gallium monoarsenide (110) surface, film thickness 22.4 Å by PET-MAD-S 1.6 (machine-learned potential) => surface energy γ 0.66 J m⁻²; vs measured: surface energy 0.86 J/m² (zinc-blende, (110) face)
ordered NiGe₀.₅Si₀.₅ (010) surface (P2₁/m), film thickness 3.4 Å by DFT-PBE => surface energy γ 1.37 J m⁻²
Hf2NbN3 (P-3m1), (10-10) surface, 11.0 Å film by PET-OMat-S (machine-learned potential) => surface energy γ 2.13 J m⁻²
dibismuth tritelluride (R3̄m), 2D sheet, 1L by DFT (LDA) => ionization potential (IP) 5.40 eV; vs measured: Bi2Te3 (R-3m): ionisation energy 5.3 eV (photoemission threshold)
ordered Mg₀.₅Zn₀.₂₅Hg₀.₂₅S₀.₂₅Te₀.₇₅ (Pmm2) by DFT (LDA) => average volume per atom 28.8 Å^3/atom
LaSO (Cmce) by DFT-PBE => calculated bandgap energy 1.49 eV; vs measured: optical gap 2.56 eV (the onset of absorption within the sulphur pairs, at an unstated temperature, by diffuse reflectance, on a powder)
Cs3ZnBr5 (I4/mcm), Ga substituting for Zn, 1 in 4 by DFT-PBEsol => a 9.535 Å, length of lattice vector c 15.16 Å, ⟨d_NN⟩ (dopant site, 4-fold coordination) 2.551 Å, volumetric strain based on volume per atom 1.038 %
β-trigermanium tetranitride (P6₃/m) by PBE0@PBE => calculated direct band gap 4.160 eV
MgSnSTe (R3m), Se on the S site (Se_{S}), 1 out of 13 by DFT (LDA) => a 4.066 Å, length of lattice vector c 20.23 Å, ⟨d_NN⟩ (dopant site, 3-fold coordination) 2.724 Å, volumetric strain based on volume per atom 0.466 %
lithium metagermanate (100) surface (Cmc2₁), film thickness 9.6 Å by rigid-ion Morse (force field) => surface energy γ 0.73 J m⁻²
ordered Hf₀.₅Zr₀.₅O₂ (110) surface (I4₁/a), film thickness 5.4 Å by DFT-PBE (remark: doubtful: it includes the strain energy of another functional's geometry) => surface energy γ 1.58 J m⁻²
HfSnSiGeO₈ (Cmm2) by DFT-PBEsol => electron effective mass 0.33 m₀
aluminium arsenide, (101̄0)-oriented slab, around 14 Å in thickness by PBE+D3(BJ) => ionization potential (IP) 5.31 eV
Rb₂WCl₆ (Fm3̄m), neutral W monovacancy (V_{W}), 36-atom cell, chemical potentials of the pure elements by DFT (LDA) (remark: doubtful: it includes the strain energy of another functional's geometry) => formation energy E_f 2.39 eV
Cd₃S₂Se (112̄0) surface (P3m1), film thickness 4.3 Å by hybrid DFT (HSE06) => CBM depth below vacuum 3.54 eV
ordered Sn₂.₂₅Si₀.₇₅O₄ (C222), neutral H interstitial (Hᵢ), 28-atom cell, chemical potentials of the pure elements by r2SCAN+rVV10 (remark: doubtful: it includes the strain energy of another functional's geometry) => formation energy E_f 1.36 eV
carborundum (Imm2), neutral C monovacancy (V_{C}) (site 3 of 3), 30-atom cell, Si-rich growth conditions by DFT-PBEsol (remark: doubtful: it includes the strain energy of another functional's geometry) => formation energy E_f 0.03 eV
Sn3S4Se2 (C2/m) by PET-MAD-S 1.6+D3(BJ) (machine-learned potential) (remark: without LO-TO splitting) => top zone-centre optical mode 331 cm-1
Ga3PAs2 (P3m1), (11-20) surface, 3.9 Å film by DFT-PBE => ionization potential (IP) 5.37 eV
NbMo2 (P-3m1), (0001) surface, 11.2 Å film by DFT-PBE => surface energy γ 3.08 J m⁻²
body-centered tetragonal zinc monoxide, neutral O monovacancy (V_{O}), biaxially strained by +3% in the (001) plane, supercell of 32 atoms, oxygen-rich by PBE+D3(BJ) (remark: doubtful: it includes the strain energy of another functional's geometry) => formation energy E_f 4.36 eV
ordered Ta₀.₅Nb₀.₅As₀.₅P₀.₅ (010) surface (Imm2), film thickness 3.4 Å by DFT (r2SCAN) => calculated direct band gap 0.180 eV
BaCuB₂O₅ (C2), neutral native O interstitial (Oᵢ), 27-atom cell, chemical potentials of the pure elements by optB88-vdW (remark: doubtful: it includes the strain energy of another functional's geometry) => formation energy E_f 0.48 eV
ordered Hf₀.₂₅Zr₀.₇₅S₂ (P3̄m1), 2D sheet, 1L by HSE06@PBE => calculated direct band gap 2.079 eV